Calculated properties

compound & space group & case & theory & remark & result & observed \\
\hline
orthorhombic Pb3CdRh2 & Fmmm & - & PBEsol & - & K_0 87 GPa & - \\
rhombohedral ordered GaP0.6Sb0.4 & R3m & under uniaxial strain of +0.8% in the [11-20] direction & PBEsol & - & lowest zone-centre optic mode frequency (negative when imaginary) 35.68 cm-1 & - \\
tetragonal Bi3Hf2Cu & P-4m2 & - & r2SCAN & - & V/N 24 A^3/atom & - \\
tetragonal CuAgPtHf & I-4m2 & - & PET-MAD-S 1.6 (machine-learned potential) & - & V/N 16 A^3/atom & - \\
KPd2H & Fd-3m & - & LDA & - & E_f -0.2 eV atom⁻¹ & - \\
monoclinic GeTiO4 & Cc & +2% (100) biaxial strain & HSE12 & - & lowest zone-centre optic mode frequency (negative when imaginary) 19.83 cm-1 & - \\
cubic Cu4AgNb & F-43m & - & LDA & - & DOS near E_F (about ±0.2 eV) 0.443 states/eV per atom & - \\
tetragonal HgCu2SiSe4 & I-42m & - & PET-OMAD-S (machine-learned potential) & - & lowest zone-centre optic mode frequency (negative when imaginary) 33.74 cm-1; direction-averaged lattice contribution to the thermal conductivity at room temperature 1.415 W/mK; 300 K lattice thermal conductivity (LTC) transverse to the c axis 1.549 W/mK; lattice thermal conductivity κ_L along c at room temperature 1.147 W/mK; average lattice thermal conductivity of the isotopically pure crystal at room temperature 1.421 W/mK & - \\
triclinic ordered Sr0.5Ca0.5Sb2 & P-1 & +0.5% (001) biaxial strain & HISS & - & V/N 31 A^3/atom & - \\
tetragonal Ga2IrRu & P4/mmm & - & MS1 & doubtful & Fermi velocity averaged over the Fermi surface 6.877 10⁵ m/s & - \\
monoclinic GeSi2 & C2/m & - & PBEsol & - & V/N 21 A^3/atom & - \\
Hf4RhZn & P4/mmm & +1% biaxial strain in the (001) plane & HSE06 & - & DOS near E_F (about ±0.2 eV) 0.430 states/eV per atom; E_strained − E_unstrained 1.775 meV per atom; mean in-plane stress σ_∥ (positive = tensile) 1.741 GPa & - \\
orthorhombic Zn6SeTe5 & Pmm2 & - & PBEsol & doubtful & direction-averaged optical dielectric constant 8.907; direction-averaged lattice contribution to the thermal conductivity at room temperature 11.29 W/mK; average lattice thermal conductivity of the isotopically pure crystal at room temperature 11.62 W/mK; directionally averaged long-wavelength refractive index 2.984 & - \\
Ba2LaNbO6 & I4/m & +1.6% uniaxial strain along [100] & r2SCAN & - & V/N 16 A^3/atom & unstrained Ba2LaNbO6 (C2/m): volume 15.61 Å³/atom (300 K, diffraction) \\
tetragonal AlGa2As3 & I-4m2 & - & r2SCAN0 & - & calculated bandgap energy 2.6 eV & - \\
AuAlS2 & I-42d & - & HSE06 & - & calculated lowest direct band-gap energy E_dir 1.910 eV & - \\
Pb2GeSSe2 & Imm2 & on the lattice of Pb2SnSSe2 & r2SCAN+SOC & - & calculated bandgap energy 0.6 eV & - \\
orthorhombic Ag2SbS3 & Imm2 & - & HSE06 & doubtful: it relaxed to a cell whose proportions differ from the given one's by over 8%; without LO-TO splitting & highest optical phonon frequency at Γ 359 cm-1 & - \\
orthorhombic Ga2SSe2 & Imm2 & - & LDA & - & effective mass of electrons 0.14 m_0 & - \\
Cs4SeS5 & Cm & - & PBEsol & - & harmonic mean of the directional hole effective masses 2.628 m_0; G_VRH 7.28 GPa; Hill Young's modulus E_H 18.49 GPa; polycrystalline Poisson's ratio ν (Hill average) 0.270; longitudinal acoustic velocity (polycrystalline average) 2.448 km/s & - \\
orthorhombic WAsO4 & Amm2 & - & PBEsol & doubtful: two programs disagree under PBEsol & V/N 16 A^3/atom & - \\
tetragonal SnTiSr2O6 & I4/m & - & r2SCAN+rVV10 & - & E_f -3.0 eV atom⁻¹ & - \\
monoclinic PbSi4O9 & C2 & - & MACE-MPA-0 (machine-learned potential) & - & V/N 11 A^3/atom & - \\
ScAlN2 & R-3m & - & HSE06 & - & calculated bandgap energy 1.6 eV & - \\
cubic CuTi3 & Pm-3n & - & PET-OMAD-S (machine-learned potential) & - & V/N 15 A^3/atom & CuTi3 (P4/mmm): volume 15.53 Å³/atom (diffraction) \\
triclinic SnZnCu2S3Se & P1 & under uniaxial strain of -1% in the [010] direction & r2SCANh & - & calculated bandgap energy 1.0 eV & - \\
rhombohedral B7NP6 & R3 & - & PET-OMat-S+D3(BJ) (machine-learned potential) & - & V/N 11 A^3/atom & - \\
monoclinic Al2GaB2N5 & Cm & - & optB88-vdW & doubtful: it includes the strain energy of another functional's geometry & E_f -1.1 eV atom⁻¹ & - \\
cubic CaGeO3 perovskite & - & - & optB88-vdW & - & V/N 11 A^3/atom & CaGeO3 (Pnma): volume 10.32 Å³/atom (diffraction) \\
cubic FeSi2 & Fm-3m & +1% (111) biaxial strain, out-of-plane dimension fixed & r2SCAN-L & - & DOS near E_F (about ±0.2 eV) 0.904 states/eV per atom; Fermi velocity averaged over the Fermi surface 3.955 10⁵ m/s; E_strained − E_unstrained 2.730 meV per atom; mean in-plane stress σ_∥ (positive = tensile) 3.741 GPa & - \\
orthorhombic InTl2Mo3Hf6 & Cmmm & - & LDA (VWN) & doubtful: it includes the strain energy of another functional's geometry & excess enthalpy over a mechanical mixture of P4/mmm Hf2MoIn and P4/mmm Hf2MoTl 0.963 meV per atom & - \\
monoclinic ordered Mg0.5Zn0.5Hf0.5Ti0.5N2 & P2/m & +1.2% (001) biaxial strain & HSE06 & - & calculated lowest direct band-gap energy E_dir 1.864 eV & - \\